Q: What does SevenNet-0 (machine-learned potential) give for MgZnO2 (P3m1) (P3m1 order with 25% unlike pairs)?
A: The energy per atom referenced to the P3m1-ordered phase with 38% unlike pairs is 2.851 meV atom⁻¹.

Task: estimate the PBE result for polarite (PdBi).
Answer: unit cell dimension a 8.919 angstrom, b-axis lattice constant 7.305 angstrom, c-axis lattice parameter 10.76 angstrom, density ρ 11.95 g/cm³, mean nearest-neighbour distance 2.899 angstrom and shortest Pd–X distance (X any atom) 2.890 angstrom
Experimentally, it has a = 8.707, b = 7.203, c = 10.662 Å (diffraction, on the paper's own axes). Experimentally, PdBi (sobolevskite, P63/mmc) has a density of 11.88 g/cm³ (X-ray density).

Q: What does LDA give for AgKO (I4/mmm)?
A: The directionally averaged hole effective mass (harmonic mean) is 2.535 m0.

Q: What does r2SCANh give for BaCaZr2O6 (I-42m) (on the lattice of BaCaTi2O6)?
A: The calculated energy gap is 5.62 eV.

Q: What does PBEsol give for Ru$_5$GeSi$_4$ (R$\bar{3}$m) (+3.6% shear deformation between [1$\bar{1}$00] and [11$\bar{2}$0])?
A: The density of states N(E) averaged over approximately E$_F$ ± 0.2 eV is 0.143 states/eV per atom, the E$_{strain}$ is 5.679 meV atom⁻¹ and the shear component of the stress tensor is 4.061 GPa.

Task: estimate the PBEsol result for cubic Ag$_2$O (-2.4% biaxial (001) strain at constant perpendicular cell length).
Answer: E$_{strain}$ 12.03 meV atom⁻¹ and avg. in-plane stress (+ = tension) -5.008 GPa

Task: estimate the LDA result for a two-dimensional crystal of SnZrSe$_4$ (isotropic in-plane strain of -0.8%).
Answer: work function Φ 5.91 eV

Task: estimate the CHGNet 0.3.0 (machine-learned potential) result for monoclinic Gd$_2$O$_3$ (C2/m) (-3.6% biaxial strain parallel to (001)).
Answer: mean atomic volume 14.2 Å³ per atom
As measured, unstrained Gd2O3 (Ia-3) has a volume of 15.70 Å³/atom (diffraction).

Task: estimate the PBEsol result for FeB-type LaSi (Pnma) (at 4 gigapascals).
Answer: density of states N(E) averaged over approximately E$_F$ ± 0.2 eV 0.869 states/eV per atom and melting temperature 1843 K
Experimentally, LaSi (Pnma) at ambient pressure has a melting point of 1893 K (polycrystal, differential thermal analysis).

Task: estimate the PBEsol result for AgKCsSbCl$_6$ (P4/nmm).
Answer: density ρ 3.513 g/cm³, mean nearest-neighbour distance 2.820 angstrom, unit cell dimension a 7.436 angstrom, c-axis lattice parameter 10.50 angstrom and Sb-site bond length averaged over the 6 nearest neighbours 2.631 angstrom

Task: estimate the PBEsol result for Ni$_8$Ge$_3$Si (Pmm2) (ε_[010] = +1.5%, uniaxial).
Answer: mean atomic volume 11.3 Å³ per atom

Q: What does PET-OMAD-S (machine-learned potential) give for ScTaB4 (Pmmm) (-1.5% biaxial strain in the (001) plane)?
A: The mean atomic volume is 9.0 Å³ per atom.

Q: What does r2SCAN give for FeRuBi$_2$O$_6$ (R3)?
A: The net magnetization is 0.41 μB per atom.

Q: What does HSE06+D3(BJ)-ATM give for AlInY$_6$N$_8$ (C2/m) (+1.5% uniaxial deformation along [100], cell otherwise fixed)?
A: The calculated min. direct gap is 1.767 eV.

Task: estimate the LDA result for NiCoRuSi$_6$ (P3m1) (-0.75% biaxial strain parallel to (0001)).
Answer: mean atomic volume 13.0 Å³ per atom

Q: What does MACE-MPA-0 (machine-learned potential) give for Cu$_4$AgPt (Pm) (-0.5% biaxial strain parallel to (001))?
A: The E$_{strain}$ is 0.561 meV atom⁻¹ and the avg. in-plane stress (+ = tension) is -1.323 GPa.